PBEsol gives Mg6MnAs2 [P-62c, No. 190] (remark: not the ground state) a calculated density of 3.246 g/cm³, a ⟨dNN⟩ of 2.805 Å, a lattice parameter a of 7.546 Å and a cell length c of 7.275 Å.
PBEsol predicts that FeIn2SnO6 [R-3] (spins alternating (0001) planes) has a calculated density of 6.736 g/cm³ and a ⟨dNN⟩ of 2.090 Å.
r2SCAN predicts that UCo2Ni2In [C2221, No. 20] has a calculated density of 11.82 g/cm³, a ⟨dNN⟩ of 2.537 Å, a lattice parameter a of 6.904 Å, a cell length b of 6.957 Å and a cell length c of 6.881 Å.
r2SCAN+D3(BJ) gives TaTe2 [Pa-3] a calculated density of 9.137 g/cm³, a ⟨dNN⟩ of 2.801 Å, a lattice parameter a of 6.819 Å and a minimum Ta–neighbor distance d_min of 2.801 Å. Measurements on TaTe2 (monoclinic, C2/m) find a density of 9.4 g/cm³ (298 K).
r2SCAN gives Ga3InN2As2 [Pm, No. 6] a calculated density of 6.026 g/cm³, a ⟨dNN⟩ of 2.118 Å, a lattice parameter a of 5.019 Å, a cell length b of 3.620 Å, a cell length c of 7.611 Å and a ∠(a, c) of the conventional cell of 90.73 °.
PBEsol gives CaCo2As2 [I4/mmm, No. 139] a calculated density of 6.480 g/cm³, a ⟨dNN⟩ of 2.460 Å, a lattice parameter a of 3.954 Å, a cell length c of 10.09 Å and a mean distance between the calcium site and the 16 closest atoms of 3.155 Å. In experiments on it, c = 10.273 Å (ThCr2Si2-type collapsed tetragonal, x-ray diffraction).
r2SCAN predicts that Rh3Ni3Ru2Al8 [P4/mmm, No. 123] (P4/mmm order with 67% unlike pairs) has a calculated density of 7.375 g/cm³, a ⟨dNN⟩ of 2.540 Å, a lattice parameter a of 4.152 Å and a cell length c of 11.79 Å.
r2SCAN gives GeSeS [P4/mbm, No. 127] a calculated density of 4.848 g/cm³, a ⟨dNN⟩ of 2.453 Å, a lattice parameter a of 6.026 Å, a cell length c of 6.930 Å and a mean distance between the germanium site and the 8 closest atoms of 2.931 Å. Measurements on GeSeS (β) find a density of 3.6 g/cm³ (after shock compression).
PBEsol predicts that MoRu8 [I4/mmm, No. 139] has a calculated density of 12.29 g/cm³, a ⟨dNN⟩ of 2.659 Å, a lattice parameter a of 8.038 Å, a cell length c of 3.782 Å and a mean distance between the ruthenium site and the 12 closest atoms of 2.676 Å.
r2SCAN gives IrPtGe2Si2 [R-3m, No. 166] a calculated density of 9.813 g/cm³, a ⟨dNN⟩ of 2.520 Å, a lattice parameter a of 4.115 Å, a cell length c of 20.38 Å and a mean distance between the platinum site and the 8 closest atoms of 2.538 Å.
HSE06 predicts that BaSnO3 [P21/m, No. 11] has a calculated density of 4.765 g/cm³, a ⟨dNN⟩ of 2.081 Å, a lattice parameter a of 5.858 Å, a cell length b of 5.612 Å, a cell length c of 6.701 Å and a ∠(a, c) of the conventional cell of 105.9 °. Experiment gives BaSnO3 (cubic, Pm-3m) a density of 7.24 g/cm³ (298 K).
PBEsol predicts that Pt3AgCu4 [P2/m, No. 10] has a calculated density of 14.56 g/cm³, a ⟨dNN⟩ of 2.595 Å, a lattice parameter a of 5.409 Å, a cell length b of 2.724 Å, a cell length c of 7.331 Å and a ∠(a, c) of the conventional cell of 90.46 °.
PBEsol predicts that Zr6FeGa5 [Immm, No. 71] has a calculated density of 7.423 g/cm³, a ⟨dNN⟩ of 2.845 Å, a lattice parameter a of 4.236 Å, a cell length b of 7.785 Å, a cell length c of 12.91 Å and an average first-shell bond length around the Ga site of 3.059 Å.
PBEsol gives HfPd3Si4 [Pm, No. 6] a calculated density of 7.979 g/cm³, a ⟨dNN⟩ of 2.454 Å, a lattice parameter a of 5.361 Å, a cell length b of 3.558 Å, a cell length c of 6.893 Å and a ∠(a, c) of the conventional cell of 105.0 °.
PBEsol gives SrSn2NiF8 [P2/m, No. 10] a calculated density of 4.467 g/cm³, a ⟨dNN⟩ of 2.165 Å, a lattice parameter a of 5.312 Å, a cell length b of 7.057 Å, a cell length c of 5.315 Å and a ∠(a, c) of the conventional cell of 91.43 °.
r2SCAN gives TiNi2Si3 [R3m, No. 160] a calculated density of 5.063 g/cm³, a ⟨dNN⟩ of 2.343 Å, a lattice parameter a of 3.835 Å, a cell length c of 19.28 Å and a mean distance between the titanium site and the 10 closest atoms of 2.606 Å.
r2SCAN+rVV10 gives ZrNbSnS6 [P3m1] a calculated density of 4.207 g/cm³, a ⟨dNN⟩ of 2.537 Å, a lattice parameter a of 3.575 Å, a cell length c of 17.66 Å and a mean distance between the niobium site and the 6 closest atoms of 2.517 Å.
r2SCAN predicts that K2SBr3F3 [Fmm2, No. 42] has a calculated density of 2.908 g/cm³, a ⟨dNN⟩ of 2.377 Å, a lattice parameter a of 8.928 Å, a cell length b of 9.897 Å, a cell length c of 10.52 Å and an average first-shell bond length around the F site of 1.737 Å.
r2SCAN+D3(BJ) gives RhO2 [R-3m, No. 166] a calculated density of 6.533 g/cm³, a ⟨dNN⟩ of 1.990 Å, a lattice parameter a of 3.053 Å, a cell length c of 12.74 Å and a mean distance between the rhodium site and the 6 closest atoms of 1.990 Å. Measurements on RhO2 (P42/mnm) find a density of 7.2 g/cm³.
r2SCAN gives Ir6SnGe [P42/mcm] a calculated density of 18.53 g/cm³, a ⟨dNN⟩ of 2.589 Å, a lattice parameter a of 5.365 Å and a cell length c of 8.373 Å.
r2SCAN gives AgCu7 [Fm-3m, No. 225] a calculated density of 9.347 g/cm³, a ⟨dNN⟩ of 2.589 Å, a lattice parameter a of 7.323 Å and a mean distance between the copper site and the 12 closest atoms of 2.589 Å.
r2SCAN gives Hf5MnCo4 [P4/mmm] a calculated density of 12.44 g/cm³, a ⟨dNN⟩ of 2.719 Å, a lattice parameter a of 3.157 Å, a cell length c of 15.85 Å and a mean distance between the manganese site and the 8 closest atoms of 2.710 Å.
r2SCAN predicts that CrReO6 [P4/mmm, No. 123] has a calculated density of 5.522 g/cm³, a ⟨dNN⟩ of 1.842 Å, a lattice parameter a of 3.694 Å, a cell length c of 7.367 Å and a mean distance between the rhenium site and the 6 closest atoms of 1.842 Å.
r2SCAN predicts that Ba2MgMoO6 [P4/mmm, No. 123] (P4/mmm order with 33% unlike pairs) has a calculated density of 6.030 g/cm³ and a ⟨dNN⟩ of 2.104 Å.
r2SCAN predicts that Pb3NiO4 [R-3c, No. 167] has a calculated density of 9.579 g/cm³, a ⟨dNN⟩ of 2.174 Å, a lattice parameter a of 7.551 Å, a cell length c of 15.68 Å and a mean distance between the lead site and the 7 closest atoms of 2.675 Å.
r2SCAN predicts that Ag2ZnSiS2Se2 [C2, No. 5] has a calculated density of 4.948 g/cm³, a ⟨dNN⟩ of 2.302 Å, a lattice parameter a of 13.38 Å, a cell length b of 5.375 Å, a cell length c of 5.409 Å and a ∠(a, c) of the conventional cell of 113.5 °.
r2SCAN+rVV10 predicts that La3Se4 [R-3m, No. 166] has a calculated density of 5.524 g/cm³, a ⟨dNN⟩ of 2.962 Å, a lattice parameter a of 4.385 Å, a cell length c of 39.68 Å and a mean distance between the lanthanum site and the 6 closest atoms of 3.046 Å.
r2SCAN gives Cr6IrRh [Pm-3, No. 200] (+1% biaxial strain in the (001) plane) a calculated density of 10.26 g/cm³, a ⟨dNN⟩ of 2.354 Å, a shortest Ir–X distance (X in the first shell) of 2.566 Å, a longest Ir–neighbour distance in the first coordination sphere of 2.587 Å and a strain perpendicular to the (001) plane of -0.803 %.
r2SCAN predicts that Cd6Be2Se5Te3 [P3m1, No. 156] has a calculated density of 5.416 g/cm³, a ⟨dNN⟩ of 2.546 Å, a lattice parameter a of 4.274 Å, a cell length c of 28.49 Å and a mean distance between the beryllium site and the 4 closest atoms of 2.475 Å.
r2SCAN+D3(BJ) predicts that C7H4Br2Se [P21/m] has a calculated density of 2.715 g/cm³, a ⟨dNN⟩ of 1.321 Å, a lattice parameter a of 4.039 Å, a cell length b of 13.80 Å, a cell length c of 7.214 Å and a ∠(a, c) of the conventional cell of 95.78 °.
r2SCAN gives Zn4BiSe2Cl [I4/mmm] a calculated density of 6.736 g/cm³, a ⟨dNN⟩ of 2.703 Å, a lattice parameter a of 5.488 Å, a cell length c of 10.87 Å and a mean distance between the zinc site and the 6 closest atoms of 2.735 Å.
HSE06+D3 gives SiSSe [P2221, No. 17] a calculated density of 3.235 g/cm³ and a ⟨dNN⟩ of 2.192 Å. Measurements on SiSSe (phase not stated) find a density of 2.67 g/cm³ (orthorhombic, shock-synthesised, X-ray density).